{"compound": "trigonal ErSc₃In₂N₆", "space_group": "P3m1", "method": "PET-OMat-S (machine-learned potential)", "formation energy [eV per atom]": -1.2}
{"compound": "Nb3Mo5", "space_group": "Cmmm", "method": "PBEsol", "formation energy [eV per atom]": -0.1}
{"compound": "tetragonal AlRh₂Si", "space_group": "P4/mmm", "method": "r2SCAN", "formation energy [eV per atom]": -0.9}
{"compound": "Sn2Si8GeC", "space_group": "Cm", "method": "PET-OMat-S (machine-learned potential)", "formation energy [eV per atom]": 0.2}
{"compound": "MgCdZnSe3", "space_group": "P3m1", "method": "r2SCAN", "formation energy [eV per atom]": -1.0}
{"compound": "orthorhombic Ti₂Rh₂CoNi₃", "space_group": "Fmmm", "method": "MACE-MPA-0 (machine-learned potential)", "formation energy [eV per atom]": -0.5}
{"compound": "tetragonal ordered AlP₀.₇₅As₀.₂₅", "space_group": "I4̄2m", "method": "r2SCAN", "formation energy [eV per atom]": -0.7}
{"compound": "PbSnSe2", "space_group": "P4/mmm", "method": "SevenNet-l3i5 (machine-learned potential)", "formation energy [eV per atom]": -0.5}
{"compound": "NaCd2InSe2S2", "space_group": "Fmm2", "method": "PET-OMat-S+D3(BJ) (machine-learned potential)", "formation energy [eV per atom]": -0.7}
{"compound": "hexagonal YIr", "space_group": "P6₃/mmc", "method": "HSE06", "remark": "doubtful: it relaxed to a cell whose proportions differ from the given one's by over 8%", "formation energy [eV per atom]": -0.8, "measured": "YIr (Pm-3m): formation enthalpy = -132 kJ/mol, or -0.683 eV/atom (powder, direct synthesis calorimetry at 1473 K)"}
{"compound": "tetragonal AgAlSe₂", "space_group": "P4̄m2", "method": "LDA", "remark": "doubtful: it includes the strain energy of another functional's geometry", "formation energy [eV per atom]": -0.5}
{"compound": "cubic MgZrIrTl", "space_group": "F4̄3m", "method": "PET-MAD-S 1.6 (machine-learned potential)", "formation energy [eV per atom]": -0.2}
{"compound": "tetragonal W₃Cu₂", "space_group": "I4/mmm", "method": "mBEEF", "formation energy [eV per atom]": 0.3}
{"compound": "RuGe2", "space_group": "I4/mcm", "method": "LDA", "remark": "doubtful: it includes the strain energy of another functional's geometry", "formation energy [eV per atom]": -0.2}
{"compound": "monoclinic PbCdSn₂Se₄", "space_group": "C2/m", "method": "vdW-DF3-opt2", "remark": "doubtful: it includes the strain energy of another functional's geometry", "formation energy [eV per atom]": -0.5}
{"compound": "TiWSi", "space_group": "P4/nmm", "method": "r2SCAN", "formation energy [eV per atom]": -0.4}
{"compound": "orthorhombic ScMoN₃", "space_group": "Ama2", "method": "PET-OMat-S (machine-learned potential)", "formation energy [eV per atom]": -0.9}
{"compound": "cubic CeAu₂In", "space_group": "Fm3̄m", "method": "PBEsol", "formation energy [eV per atom]": -0.6}
{"compound": "NbNiSn", "space_group": "F-43m", "method": "OFR2", "formation energy [eV per atom]": -0.2}
{"compound": "ZrGe2", "space_group": "Fddd", "method": "PBEsol", "formation energy [eV per atom]": -0.6}
{"compound": "monoclinic In₂AlSb₃", "space_group": "Cm", "method": "LDA", "remark": "doubtful: it includes the strain energy of another functional's geometry", "formation energy [eV per atom]": 0.0}
{"compound": "CaV2O5", "space_group": "Pmmn", "method": "PBEsol", "formation energy [eV per atom]": -2.7}
{"compound": "KAgO2", "space_group": "Pmmm", "method": "PBEsol", "formation energy [eV per atom]": -0.7}
{"compound": "orthorhombic Ga₃BNAs₃", "space_group": "Amm2", "method": "r²SCAN+SOC", "remark": "doubtful: it includes the strain energy of another functional's geometry", "formation energy [eV per atom]": -0.2}
{"compound": "Heusler TaRu2Al", "space_group": "Fm-3m", "method": "HSE06", "formation energy [eV per atom]": -1.0}
{"compound": "tetragonal LaNiBi₂", "space_group": "P4/nmm", "method": "MS2", "remark": "doubtful: it includes the strain energy of another functional's geometry", "formation energy [eV per atom]": -0.6}
{"compound": "TiNiCuIn", "space_group": "F-43m", "method": "LAK", "formation energy [eV per atom]": -0.2}
{"compound": "BeMg3Te3S", "space_group": "Cm", "method": "r2SCAN", "formation energy [eV per atom]": -1.0}
{"compound": "monoclinic CuAlTe₂", "space_group": "Pm", "method": "MS1", "remark": "doubtful: it includes the strain energy of another functional's geometry", "formation energy [eV per atom]": -0.3}
{"compound": "ZrNbBi", "space_group": "I4/mmm", "method": "PET-OMat-S (machine-learned potential)", "formation energy [eV per atom]": -0.2}
{"compound": "CdZn5STe2Se3", "space_group": "Cm", "method": "PBEsol", "formation energy [eV per atom]": -0.6}
{"compound": "AlCdPt2In2", "space_group": "P-4m2", "method": "PBEsol", "formation energy [eV per atom]": -0.5}